DFT-LDA predicts that rutile zinc difluoride has a formation energy of -2.50 eV/atom. In experiments on ZnF2 (P42/mnm), the formation enthalpy is -764.4 kJ/mol, or -2.641 eV/atom (298 K, fluorine bomb calorimetry). PBE+D3 gives Li<sub>3</sub>Al<sub>2</sub> (R-3m) a volume of 15.1 Å³/atom. revTPSS gives BaTiSi3O9 (P-6c2) a bulk modulus of 112 GPa. In experiments on it, the bulk modulus is 117.9 GPa (benitoite, low-pressure hexagonal, single crystal, single-crystal X-ray diffraction compression). DFT-LDA predicts that wolframite nickel(II) tungstate (remark: in its own antiferromagnetic order) has a magnetic moment of 0.00 μB/atom. optB86b-vdW gives CCoTS (I-42m) (remark: in its own antiferromagnetic order) a magnetic moment of 0.00 μB/atom. PBE+D3 gives tetragonal CsAuI<sub>3</sub> perovskite a computed least direct gap of 0.44 eV. In experiments on CsAuI3 (I4/mmm), the optical gap is 1.31 eV (distorted perovskite, optical reflectivity). AM05 predicts that Ti5Ge3 (P63/mcm) has a spin moment of Ti of 0.00 μB. G0W0 from r²SCAN predicts that NaCl-type calcium selenide (geometry from r2SCAN plus rVV10 nonlocal correlation) has a computed band gap of 4.07 eV. In the lab, it shows a band gap of 3.85 eV (NaCl structure, 2 K, indirect, X-Gamma). revPBE+D3 gives CdCl2-type nickel(II) iodide (remark: D3 may have made this false) a static dielectric constant of 14.6. When it is measured, the static permittivity is 8 (in the basal plane, infrared reflectivity). AM05 gives NaSmP<sub>2</sub>S<sub>6</sub> (P2<sub>1</sub>/c) a lattice constant a of 11.898 Å, a lattice constant b of 7.362 Å, a lattice constant c of 11.032 Å and a cell angle β of 112.85 degrees. DFT (r2SCAN) predicts that WAl4 (Cm) has a lattice constant a of 5.242 Å, a lattice constant b of 17.690 Å, a lattice constant c of 5.201 Å and a cell angle β of 99.76 degrees. HLE17 predicts that TlCuSe<sub>2</sub> (I-42d) (r2SCAN-optimized structure) has a computed band gap of 0.00 eV. DFT (r2SCAN) gives L12 CrPt<sub>3</sub> (Pm-3m) a formation energy of -0.34 eV/atom. mBJ gives NaAsSe2 (Pbca) (on the r2SCAN+rVV10 structure) a computed least direct gap of 1.46 eV. As measured, NaAsSe2 (Pc) has a band gap of 1.75 eV (powder, optical absorption edge). PBE0 gives barium zinc oxysulfide (Cmcm) a lattice constant a of 3.961 Å, a lattice constant b of 12.911 Å and a lattice constant c of 6.119 Å. Measurements on it find a = 3.962, b = 12.854, c = 6.117 Å (240 K, diffraction, on the paper's own axes). B3LYP gives rutile manganese difluoride a spin moment of Mn of 4.27 μB. Experimentally, it has an ordered moment of 5 μB (rutile, for Mn). HSE06+D3 gives BaTe<sub>4</sub>O<sub>9</sub> (C2/c) (remark: of the electrons alone, at long wavelengths) a refractive index of 2.00 and a birefringence of 0.160. PBE+U gives tetragonal spinel trimanganese tetraoxide a highest phonon at Γ with LO-TO splitting of 653 cm⁻¹. revTPSS gives RhPb (P6/mmm) a lattice constant a of 5.660 Å and a lattice constant c of 4.460 Å. When RhPb (P6/mmm) is measured, a = 5.678, c = 4.428 Å (diffraction). DFT (PBE) gives MnP-type IrSi (Pnma) a formation energy of -0.69 eV/atom. As measured, it has a formation enthalpy of -128 kJ/mol (298 K). HSEsol gives lead germanate (P3) an isotropic shear modulus of 23.1 GPa, an isotropic Young's modulus of 57.5 GPa, an isotropic Poisson's ratio of 0.242, an elastic constant C11 of 69.5 GPa, an elastic constant C12 of 25.9 GPa and an elastic constant C13 of 15.0 GPa. Experiment gives Pb5Ge3O11 (P3) a shear modulus of 23.91 GPa (trigonal, single crystal, 298 K, Hill average of single-crystal constants, adiabatic, resonance), a Poisson's ratio of 0.249 (trigonal, single crystal, 298 K, Hill average of single-crystal constants, adiabatic, ultrasonic pulse), a C11 of 67.8 GPa (298 K, ultrasonic pulse superposition), a C12 of 25.2 GPa (298 K, ultrasonic pulse superposition) and a C13 of 17.9 GPa (298 K, ultrasonic pulse superposition). r²SCANh gives dicobalt boride (I4/mcm) a formation energy of -0.09 eV/atom. LAK gives CsCl-type RuGa a magnetic moment of 0.14 μB/atom. r²SCAN+rVV10 predicts that hexagonal pentatitanium trisilicide has a magnetic moment of 0.00 μB/atom.